Task: estimate the PBEsol result for Be2RuPt (space group P4/mmm) (at 8 GPa).
Answer: density of states within about 0.2 eV of the Fermi level 0.565 states/eV per atom and mean Fermi velocity 5.154 10⁵ m/s

Task: estimate the r2SCAN result for MgIn3 (space group Pm-3m, no. 221).
Answer: energy of formation -0.06 eV/atom

Q: What does PBEsol give for C14 TiZn2 (+3% equibiaxial strain in (0001))?
A: The lattice constant a is 5.131 Å, the lattice constant c is 7.854 Å, the density is 6.625 g/cm³, the mean distance to the nearest neighbour is 2.596 Å, the longest distance from Ti to its first shell of neighbours is 3.154 Å and the strain normal to the (0001) plane is -2.083 %.
As measured, unstrained TiZn2 (hexagonal, P63/mmc) has a = 5.074, c = 8.227 Å.

Task: estimate the PBE result for rocksalt TiC (at a pressure of 5 GPa).
Answer: volume 9.9 Å³/atom
In the lab, TiC (Fm-3m) at ambient pressure shows a volume of 10.13 Å³/atom (diffraction).

Task: estimate the PBE result for SrCuSb (space group P63/mmc, no. 194) (-2% uniaxial deformation along [0001]).
Answer: density of states within about 0.2 eV of the Fermi level 0.051 states/eV per atom, energy relative to the unstrained cell 1.744 meV/atom and uniaxial stress, positive in tension -1.087 GPa

Task: estimate the PBEsol result for MnFe2CuGe2 (space group P3m1, no. 156).
Answer: density of states within about 0.2 eV of the Fermi level 0.764 states/eV per atom, spin polarisation near the Fermi level -20.83 % and largest spin moment on one atom 2.566 μB

Task: estimate the EAM (force field) result for PdFe2 (space group P-3m1) (remark: without LO-TO splitting).
Answer: top optical phonon 245 cm-1

Q: What does MACE-MPA-0 (machine-learned potential) give for LaMn2Ge2C (space group P4/mmm, no. 123)?
A: The energy of formation is -0.42 eV/atom.